| Formula | Symmetry | Case | Functional | Atomic volume [Å3/atom] | experiment |
|---|---|---|---|---|---|
| YCu4Zn2 | #139 | - | SevenNet-0 (machine-learned potential) | 15.1 | - |
| indium | #63 | - | DFT (r2SCAN) | 26.6 | In (I4/mmm): volume = 26.02 Å³/atom (diffraction) |
| Al4GaN5 | #166 | - | hybrid DFT (HSE06) | 8.4 | - |
| CaAl2B2O7 | #155 | at 4 GPa | MACE-MPA-0 (machine-learned potential) | 13.0 | - |
| SnGe2 | #44 | - | optB88-vdW | 28.2 | - |
| K2FeGeTe4 | #121 | - | PBE0-1/3 | 33.0 | - |
| zinc blende magnesium selenide | - | biaxial ε∥ = +1.2%, (001) plane | WC | 26.9 | - |
| Zr3TiCo4Si4 | #107 | - | SevenNet-0 (machine-learned potential) | 14.7 | - |